First-principles data

## Ba₂TiSnO₆ in P4mm, tetragonal
HSE06 hybrid DFT results
calculated minimum direct energy gap: 4.212 eV

## NaMn₄O₈ in C2/m, monoclinic
PBE+U results
mean atomic volume: 13.4 Å^3/atom

## cubic Laves phase ScAl₂, at 10 GPa
r2SCAN meta-GGA results
electronic DOS in a window of about ±0.2 eV centered on the Fermi energy: 0.542 states/eV per atom

## MnNi₄ in R3̄m, rhombohedral
MEAM (force field) results
elastic modulus C44: 67.00 GPa
Voigt-Reuss-Hill Poisson ratio ν_VRH: 0.305
polycrystalline longitudinal sound velocity: 5.689 km/s
shear sound speed (polycrystalline): 3.013 km/s
elastic Debye temperature θ_D: 447.7 K

## Nb₈Al₂C₃N₃ in P3̄m1, trigonal
MACE-MPA-0 (machine-learned potential) results
lowest ω_opt(Γ) (< 0 if imaginary): 46.44 cm⁻¹

## CdCuAl₂ in P3̄m1, trigonal
PET-MAD-S 1.6 (machine-learned potential) results
compression modulus: 71 GPa

## KAsCO in R3m
DFT (PBEsol) results
ρ: 2.140 g/cm³
mean nearest-neighbour (NN) spacing: 1.762 Å
cell parameter a: 4.915 Å
first-shell ⟨d⟩ at the As site: 1.724 Å

## Mo₃Fe₃AlGe in Pm, monoclinic
DFT (PBEsol) results
calculated band-gap energy: 0.00 eV

## SnSeTe, free-standing 2D crystal, on the lattice of MoSeTe
RPBE results
remark: doubtful
electron work function: 5.76 eV

## LuYAl₂O₆ in P4/mmm, tetragonal
DFT (PBE) results
E_f: -3.11 eV atom⁻¹

## NaAgCl2 in P4/mmm
DFT-LDA results
calculated minimum direct energy gap: 3.174 eV

## InGa₂AlSb₄ in Cm, monoclinic, +1.5% uniaxial strain along [100], other dimensions held
DFT (PBE) results
calculated band-gap energy: 0.00 eV

## GeSi₃C₄ in Amm2, orthorhombic
GLLB-SC results
calculated band-gap energy: 2.48 eV

## CuAu-ordered Ga₂AsSb, on the lattice of Al2AsSb
PET-OMat-S (machine-learned potential) results
elastic modulus C44: 42.16 GPa
Voigt-Reuss-Hill Poisson ratio ν_VRH: 0.241
polycrystalline longitudinal sound velocity: 4.299 km/s
shear sound speed (polycrystalline): 2.513 km/s
elastic Debye temperature θ_D: 277.4 K

## Cd₃S₂Se in Cm, monoclinic
vdW-DF2 results
mean atomic volume: 29.6 Å^3/atom

## ScIn3O6 in R3
DFT-LDA results
electron effective mass m*: 0.25 m0

## Zn₃SSeTe in P3m1, trigonal
r2SCAN0 results
calculated band-gap energy: 2.24 eV

## Sc₃InN₄ in R3̄m, rhombohedral, -3% biaxial strain in the (0001) plane
PET-OMAD-S+D3(BJ) (machine-learned potential) results
total energy per atom referenced to zero strain: 29.79 meV per atom
average in-plane stress (tensile positive): -15.03 GPa

## Mg₂Zn₃O₅ in R3m, rhombohedral
rigid-ion Morse (force field) results
compression modulus: 138 GPa

## WMo₃O₁₂ in Pm, monoclinic, +1.5% biaxial strain in the (001) plane, other dimensions held
rev-vdW-DF2 results
total energy per atom referenced to zero strain: 4.384 meV per atom
average in-plane stress (tensile positive): 3.950 GPa

## Nb₂RuAg in P4/mmm, tetragonal
r2SCAN meta-GGA results
mean atomic volume: 16.7 Å^3/atom

## MgSnO2 in P-6m2
DFT (PBE) results
remark: doubtful: the cell is unstable against strain in DFT
elastic modulus C11: 90.69 GPa
elastic modulus C12: 110.2 GPa
elastic modulus C13: 59.46 GPa
elastic modulus C33: 146.4 GPa
elastic modulus C44: 37.13 GPa

## NaCl-type AlAs
PW91 results
remark: without LO-TO splitting
highest Γ-point phonon frequency: 175 cm⁻¹
observed: AlAs (zinc blende, F-43m): highest zone-centre phonon = 363 cm⁻¹ (Raman)

## Ba2TiTaO6 in P4/mmm
PBE+U results
electronic DOS in a window of about ±0.2 eV centered on the Fermi energy: 0.237 states/eV per atom

## TiWAlC in P6₃mc, hexagonal
PET-MAD-S 1.6 (machine-learned potential) results
energy difference ΔE with respect to the P3̄m1 ordered configuration: -98.41 meV per atom

## Sr₂AlTaSe₆ in C2/m, monoclinic, on the lattice of Sr2AlTaS6
DFT (PBEsol) results
calculated minimum direct energy gap: 0.172 eV

## wurtzite AlN
AM05 results
mean atomic volume: 10.5 Å^3/atom
observed: volume = 10.43 Å³/atom (diffraction)

## CoPd₃Cu₂Sn₆ in P3̄m1, trigonal
r2SCAN meta-GGA results
remark: doubtful: it includes the strain energy of another functional's geometry
E_f: -0.24 eV atom⁻¹

## ZrCrN2 in P4/mmm
r2SCAN meta-GGA results
electronic DOS in a window of about ±0.2 eV centered on the Fermi energy: 0.328 states/eV per atom
mean Fermi speed: 5.890 10⁵ m/s
spin polarization around the Fermi energy: 41.61 %
maximum site-projected spin moment: 3.135 μ_B

## HfZr₃O₈ in I4/mmm, tetragonal
HSE06 hybrid DFT results
calculated band-gap energy: 5.01 eV

## LiCrS₂ in C2/m, monoclinic, +1.6% biaxial strain in the (001) plane
DFT-LDA results
total magnetic moment per atom: 0.00 Bohr magnetons per atom

## TiSi2O6 in C222, +2% biaxial strain in the (001) plane
DFT (PBE) results
calculated minimum direct energy gap: 4.100 eV